## YNiSb [F-43m], at 3 GPa
GW (G0W0@PBE) results
calculated band gap: 0.90 eV

## tetragonal AlMo2Ti [P4/mmm]
GGA-PBEsol results
phonon resistivity ρ_ph perpendicular to c at T = 300 K: 46.44 μΩ-cm
300 K lattice-scattering resistivity along c: 10.17 μΩ-cm
λ: 0.438
electronic mean free path ℓ at 300 K: 4.976 nm

## tetragonal NbSiAs [P4/nmm], -1.2% biaxial strain in the (001) plane
GGA-PBEsol results
lattice constant a: 3.434 Å
c: 7.922 Å
mass per unit volume: 6.966 g/cm3
mean distance to the closest neighbouring atom: 2.576 Å
shortest center-to-vertex distance in the Nb coordination polyhedron: 2.646 Å
maximum first-shell Nb–neighbour separation r_max: 2.820 Å
experiment: unstrained NbSiAs (P4/nmm): a = 3.491, c = 7.899 Å (diffraction)

## face-centered cubic Ir, +3% biaxial strain in the (001) plane
DFT-LDA results
DOS within ~0.2 eV of E_F: 0.966 states/eV per atom
mean carrier speed at the Fermi energy: 7.509 10⁵ m/s
polarization-averaged intraband plasma energy: 10.45 eV
free-carrier plasma energy in the ab plane: 10.57 eV
Drude plasma energy ħω_p along the c axis: 10.19 eV
direction-averaged ρλ: 3.716 10⁻¹⁶ Ω m²
experiment: Ir (Fm-3m): product of resistivity and mean free path = 3.8 10⁻¹⁶ Ω m² (film, 295 K, by Fuchs' model, Fuchs-Sondheimer fit of resistivity against thickness)

## zinc blende ZnS [F-43m]
DFT-LDA results
remark: without LO-TO splitting
top zone-centre optical mode: 293 cm-1
experiment: highest zone-centre phonon = 278 cm⁻¹ (at 16 K, by Raman scattering)

## tetragonal InLiO2 [I41/amd]
GGA-PBEsol results
G_Hill: 57.32 GPa
Young's modulus E in the Hill approximation: 145.0 GPa
C11: 215.7 GPa
C12: 120.7 GPa
C13: 72.39 GPa

## 8H-SiC [P63mc], started as P63mc (form 2)
DFT-LDA results
remark: doubtful: it includes the strain energy of another functional's geometry
energy relative to the P63mc (form 1) phase: 0.17 meV atom⁻¹

## cubic CaCsH3 [Pm-3m]
GGA-PBEsol results
bulk modulus: 25 GPa